First-principles data

Within vdW-DF2, tetragonal InNd4S9Sb (P4_32_12, no. 96) is found to have a formation energy from the elements of -1.7 eV per atom. CeIr2 (Fd-3m) was studied in revPBE, where its cell volume per atom equals 19 Å³ per atom. monoclinic BiO12Pb3V3 (Cc, no. 9) was studied in vdW-DF2, where its lattice constant a equals 11.108 angstrom, its cell length b equals 15.710 angstrom, its c-axis lattice parameter equals 9.608 angstrom and its β angle equals 125.30 deg. Within revPBE+D3, alpha-KNO3 (Pnma, no. 62) (remark: of the electrons alone, at long wavelengths) is found to have a refractive index (RI) of 1.43 and a birefringence of 0.167. Measurements on it find a refractive index of 1.335 (at 589 nm, lower of two listed indices) and a size of the birefringence of 0.172 (niter, single crystal, at 589 nm). Within r²SCAN0, zinc-blende SZn is found to have a formation energy from the elements of -1.1 eV per atom. In experiments on SZn (F-43m), the formation enthalpy is -203 kJ/mol (zinc blende, 298 K). monoclinic BiCsGeS4 (P2_1/c, no. 14) was studied in revPBE, where its cell volume per atom equals 34 Å³ per atom. Experiment gives BiCsGeS4 (P21/c) a volume of 28.72 Å³/atom (153 K, diffraction). Within RPA, Mo (geometry optimized with r2SCAN) is found to have a K_0 of 265 GPa. Experimentally, it has a bulk modulus of 272.5 GPa (300 K). Within DD-RSH-CAM with spin-orbit coupling, orthorhombic CdCu2S4Si (Pmn2_1, no. 31) (geometry optimized with r2SCAN) is found to have a calculated bandgap of 3.0 eV. When CdCu2S4Si (Pmn21) is measured, the band gap is 2.45 eV (orthorhombic). Within AM05, rhombohedral PtTe (R-3m, no. 166) is found to have a lattice constant a of 3.965 angstrom and a c-axis lattice parameter of 19.981 angstrom. Experimentally, PtTe (R-3m) has a = 3.958, c = 19.819 Å (295 K, powder X-ray diffraction). Within rVV10, cubic Cr2O4Zn (Fd-3m, no. 227) is found to have a cell volume per atom of 11 Å³ per atom. In experiments on Cr2O4Zn (Fd-3m), the volume is 10.32 Å³/atom (298 K, diffraction). Within LDA, chalcopyrite CuInSe2 (I-42d, no. 122) is found to have a K_0 of 70 GPa. In experiments on CuInSe2 (I-42d), the bulk modulus is 53.6 GPa (chalcopyrite). tetragonal Br5CsPb2 was studied in PBE0, where its calculated minimum direct energy gap equals 4.90 eV.